Simulation summary

[DFT (r2SCAN)] AgAu3Zn4 (space group R-3m), at a pressure of 10 GPa (remark: without LO-TO splitting): highest phonon wavenumber at q = 0 (without LO–TO splitting) = 184 cm^-1
[PET-OMat-S (machine-learned potential)] AlLu2Si2 (space group Immm) (remark: without LO-TO splitting): highest phonon wavenumber at q = 0 (without LO–TO splitting) = 395 cm^-1
[DFT-PBEsol] ordered Ba0.5Sr0.5MoO4 (space group Pm), +0.8% (100) biaxial strain (remark: without LO-TO splitting): highest phonon wavenumber at q = 0 (without LO–TO splitting) = 909 cm^-1; vs measured: unstrained Ba0.5Sr0.5MoO4 (alloy, I41/a): highest zone-centre phonon 892 cm⁻¹ (FT-Raman)
[DFT-PBEsol] AlC2Zr5 (space group P-6m2) (remark: without LO-TO splitting): highest phonon wavenumber at q = 0 (without LO–TO splitting) = 573 cm^-1
[DFT (r2SCAN)] AlIn3NP3 (space group Cm), +1.2% shear deformation between [100] and [010] (remark: without LO-TO splitting): highest phonon wavenumber at q = 0 (without LO–TO splitting) = 661 cm^-1
[DFT (r2SCAN)] CoMnSe4Zn2 (space group P-42m) (remark: without LO-TO splitting): highest phonon wavenumber at q = 0 (without LO–TO splitting) = 255 cm^-1
[PET-OMat-S (machine-learned potential)] HfN3NbV (space group P312) (remark: without LO-TO splitting): highest phonon wavenumber at q = 0 (without LO–TO splitting) = 575 cm^-1
[hybrid DFT (HSE06)] B2 FeSi, +2% (111) biaxial strain (remark: without LO-TO splitting): highest phonon wavenumber at q = 0 (without LO–TO splitting) = 378 cm^-1; vs measured: unstrained FeSi (cubic B20, P213): highest zone-centre phonon 454 cm⁻¹ (single crystal, 4 K, far-infrared reflectivity)
[DFT (r2SCAN)] antiperovskite OPbSr3 (remark: without LO-TO splitting): highest phonon wavenumber at q = 0 (without LO–TO splitting) = 244 cm^-1
[DFT-PBEsol] Ga3LaRh (space group I4mm), at the lattice parameters of LaRhSi3 (remark: without LO-TO splitting): highest phonon wavenumber at q = 0 (without LO–TO splitting) = 290 cm^-1
[DFT-PBEsol] pseudowollastonite-type O3SiSr, +2.4% (001) biaxial strain (remark: without LO-TO splitting): highest phonon wavenumber at q = 0 (without LO–TO splitting) = 1114 cm^-1
[DFT-PBEsol] Au2Cu2SbSn (space group I4mm), -2% (001) biaxial strain (remark: without LO-TO splitting): highest phonon wavenumber at q = 0 (without LO–TO splitting) = 179 cm^-1
[DFT (r2SCAN)] ordered AlP0.5As0.5 (space group P3m1) (remark: without LO-TO splitting): highest phonon wavenumber at q = 0 (without LO–TO splitting) = 467 cm^-1
[rVV10] BiF2S2Sb (space group Pmn2_1) (remark: without LO-TO splitting): highest phonon wavenumber at q = 0 (without LO–TO splitting) = 322 cm^-1
[DFT (LDA)] NiAs-type NbS (space group P63/mmc), -1% uniaxial strain along [1-100] (remark: without LO-TO splitting): highest phonon wavenumber at q = 0 (without LO–TO splitting) = 409 cm^-1
[DFT (r2SCAN)] ordered Mg0.5Cd0.5GeP2 (space group I-4), at the lattice parameters of MgCdSi2P4 (remark: without LO-TO splitting): highest phonon wavenumber at q = 0 (without LO–TO splitting) = 414 cm^-1